Computed values

Ca2SiSe4 in Ama2 was studied in LDA (remark: doubtful: it includes the strain energy of another functional's geometry), where its formation energy equals -1.33 eV per atom.
Ac2SeSBr2 in P-4m2 was studied in r2SCAN+D3(BJ), where its formation energy equals -2.49 eV per atom.
Within PBEsol, CdHgS2 in P3m1 (+1.2% biaxial strain in the (0001) plane) is found to have a minimum optical phonon frequency ω_min at the Γ point (imaginary modes negative) of 32.66 1/cm, an average κ_L at room temperature of 2.675 W/m·K, a κ_lat ⊥ c at room temperature of 2.994 W/m·K, a phonon thermal conductivity along the c-axis at room temperature of 2.036 W/m·K and a lattice thermal conductivity (κ_xx + κ_yy + κ_zz)/3 at room temperature with one isotope per element of 2.714 W/m·K.
Rb2LaBiTe4 in P2/m (on the lattice of Cs2LaBiTe4) was studied in HISS, where its calculated lowest direct band-gap energy E_dir equals 2.327 eV.
hexagonal ScRh₃B₂ (scandium rhodium boride) in P6/mmm, hexagonal (+3% shear strain between [0001] and [1-100]) was studied in PET-OMAD-S (machine-learned potential), where its minimum optical phonon frequency ω_min at the Γ point (imaginary modes negative) equals 36.42 1/cm.
monoclinic BeCdSeTe₃Zn₂ in Pm, monoclinic was studied in MACE-MPA-0 (machine-learned potential), where its cell volume per atom equals 28.0 Å³/atom.
Within HSE06, tetragonal Mn-Fe-Al compound MnFeAl₂ in P4/mmm, tetragonal (remark: doubtful: it relaxed to a cell whose proportions differ from the given one's by over 8%) is found to have a formation energy of -0.10 eV per atom.
C40 TaSi2 in P6422 was studied in r2SCAN, where its cell volume per atom equals 14.4 Å³/atom. When it is measured, the volume is 14.47 Å³/atom (diffraction).
trigonal Mg-Y-Lu-In compound Mg₂Y₂LuIn in P3̄m1, trigonal (+0.75% biaxial strain in the (0001) plane) was studied in r2SCAN+SOC, where its mean density of states in a window of roughly ±0.2 eV centred on E_F equals 0.724 states/eV per atom, its strain energy equals 1.306 meV/atom and its mean biaxial stress (tension positive) equals 1.024 GPa.
tetragonal V-Ga-Fe compound VGaFe₂ in P4/mmm, tetragonal was studied in HSE06, where its minimum optical phonon frequency ω_min at the Γ point (imaginary modes negative) equals 151.9 1/cm.
cubic Ca₃PbF₈ (calcium lead fluoride) in Pm3̄m, cubic (+1.6% biaxial strain in the (001) plane, other dimensions held) was studied in HSE06+BSE, where its binding energy of the lowest Q = 0 exciton equals 1.459 eV, its excitation energy of the lowest-lying bright excitonic state equals 5.555 eV and its real part of the complex refractive index at 589 nm with excitonic effects equals 1.678.
Within HSE06, La2Rh3Ge in R-3m is found to have a cell volume per atom of 18.8 Å³/atom.